First-principles data

Bi₄P₆S₁₈ (P2₁/c, monoclinic)
functional: HSE06
theoretical band gap: 2.46 eV

TiNb₃P₆O₂₄ (P1, triclinic)
functional: r²SCAN+U
theoretical band gap: 0.44 eV

ZnCaSi₂N₄ (I4̄, tetragonal)
functional: HSE06
theoretical band gap: 4.13 eV

rock-salt magnesium sulfide (Fm3̄m, cubic)
functional: GW (G₀W₀@r²SCAN)
theoretical band gap: 4.83 eV

ordered TlI₀.₂Cl₀.₈ (C2/m, monoclinic)
functional: r²SCAN+rVV10
theoretical band gap: 2.44 eV

Sc4Pt5Al (P4/mmm)
functional: r2SCAN
theoretical band gap: 0.00 eV

Pb4MgTiNb2O12 (Pmm2)
functional: r2SCAN
theoretical band gap: 2.87 eV

C₁₈H₂₆CuN₄O₄ (P1̄, triclinic)
functional: HSE06
theoretical band gap: 3.72 eV

potassium tetrafluoroberyllate (K₂BeF₄) (Pnma, orthorhombic)
functional: HSE06
theoretical band gap: 9.45 eV

Cd₂HgSe₂S (Cmc2₁, orthorhombic)
functional: HSE06
theoretical band gap: 1.20 eV

DyTlP₂Se₆ (P2₁, monoclinic)
functional: r²SCAN+rVV10
remark: 4f levels left out
theoretical band gap: 1.66 eV
experimental value: band gap = 2.03 eV (powder, diffuse reflectance)

Mg2FePd9 (P4/mmm)
functional: r2SCAN
theoretical band gap: 0.00 eV

VNb₂ (I4/mmm, tetragonal)
functional: r2SCAN
theoretical band gap: 0.00 eV

C₈H₁₇N₃O₄ (P2₁, monoclinic)
functional: HSE06
theoretical band gap: 6.17 eV

GaK₆P₅ (Pmmn, orthorhombic)
functional: HSE06
theoretical band gap: 0.73 eV

InLaS₃ (P2₁/m, monoclinic)
functional: HSE06
theoretical band gap: 2.81 eV